Crystal	Space group	Case	Functional	Remark	Result	expt.
bismuth arsenide	R3m, no. 160	-	vdW-DF-C09	-	lowest optical phonon at the zone centre (negative if imaginary) 100.2 cm⁻¹	-
GaAl₂B₃N₆	P3m1, no. 156	-	rev-vdW-DF2	-	volume 8.3 Å³/atom	-
14H-silicon carbide	-	+1% biaxial strain in the (0001) plane	Tersoff (force field)	-	energy relative to the unstrained cell 3.713 meV/atom; mean in-plane stress, positive in tension 5.809 GPa	-
Mg₃SbBi	P3m1, no. 156	-	PBEsol	-	lowest optical phonon at the zone centre (negative if imaginary) 64.72 cm⁻¹	-
AlBiO₄	P3₁21, no. 152	-	MACE-MPA-0 (machine-learned potential)	-	volume 16.2 Å³/atom	-
B2 TiRu	Pm-3m	at 1.5 GPa	MACE-MPA-0 (machine-learned potential)	without LO-TO splitting	top optical phonon 213 cm-1	-
TiTaVN₃	Imm2, no. 44	-	LDA	doubtful: it includes the strain energy of another functional's geometry	energy of formation -1.61 eV/atom	-
Lu₃GaN₄	Pm3̄m, no. 221	-	MACE-MPA-0 (machine-learned potential)	-	energy of formation -1.37 eV/atom	-
GaAl7N8	P3m1	-	RPBE	-	theoretical band gap 3.45 eV	-
Ge₂Si	Imm2, no. 44	at 4 GPa	GW (G₀W₀@PBEsol)	-	theoretical band gap 0.88 eV	-
GaInSiGeO₇	P1, no. 1	-	PBE	-	mean electron mass 0.30 m_e	-
scandium aluminate	C2/m, no. 12	+1.6% biaxial strain in the (001) plane, other dimensions held	rigid-ion Morse (force field)	-	energy relative to the unstrained cell 7.391 meV/atom; mean in-plane stress, positive in tension 6.543 GPa	-
BiGaSe₂Te	P3m1, no. 156	at 1 GPa	MS2	-	theoretical band gap 0.00 eV	-
B2 CoFe	Pm3̄m, no. 221	+3% uniaxial strain along [111], other dimensions held	PBEsol	-	net moment 2.25 μB/atom	unstrained CoFe (ordered CsCl type, Pm-3m): saturation moment per atom 2.5 μB (298 K, atomically ordered, approximate value)
NbWS2Se2	-	sheet, +1% uniaxial strain along a shortest lattice vector, other dimensions held	GFN1-xTB (tight binding)	-	theoretical band gap 0.00 eV	-
NbAlCoNi	Pmmm, no. 47	on the lattice of NbRuCoNi	PET-OMat-S (machine-learned potential)	-	lowest optical phonon at the zone centre (negative if imaginary) 101.6 cm⁻¹	-
RuCoSnAl	P4mm, no. 99	-1% biaxial strain in the (001) plane	r²SCAN	-	net moment 0.15 μB/atom	-
InBP₂	R3m, no. 160	at 4.5 GPa	PBE+D3	-	volume 17.3 Å³/atom	-
AuCo₂BiO₄	C2/m, no. 12	-3% biaxial strain in the (001) plane	PET-OMat-S (machine-learned potential)	-	energy relative to the unstrained cell 23.01 meV/atom; mean in-plane stress, positive in tension -10.18 GPa	-
LAO	R3m, no. 160	-	PBE+D3(BJ)	-	density 5.264 g/cm³; mean distance to the nearest neighbour 2.097 Å; lattice constant a 3.471 Å; lattice constant c 19.40 Å; mean distance from the La site to its 4 nearest neighbours 2.208 Å	LaAlO3 (pseudocubic perovskite, R-3c): density 6.51 g/cm³ (single crystal, 298 K)
Sn₃CuO₄	P4mm, no. 99	-2.4% biaxial strain in the (100) plane	PBE+D3(BJ)	-	density of states within about 0.2 eV of the Fermi level 0.215 states/eV per atom; spin polarisation near the Fermi level -2.98 %; largest spin moment on one atom 0.450 μB; energy relative to the unstrained cell 7.681 meV/atom; mean in-plane stress, positive in tension -2.891 GPa	-
SnReSe₂Te₂	Pm, no. 6	-	PBEsol	-	density of states within about 0.2 eV of the Fermi level 0.468 states/eV per atom	-
niobium dioxide	I4₁/amd, no. 141	-	LDA	-	volume 11.2 Å³/atom	NbO2 (I41/a): volume 11.68 Å³/atom (diffraction)
MgZn₂O₃	Cm, no. 8	+0.8% biaxial strain in the (001) plane	LDA	-	lattice constant a 16.81 Å; lattice constant b 3.248 Å; lattice constant c 5.070 Å; density 4.872 g/cm³; mean distance to the nearest neighbour 1.954 Å; shortest distance from O to its first shell of neighbours 1.946 Å	-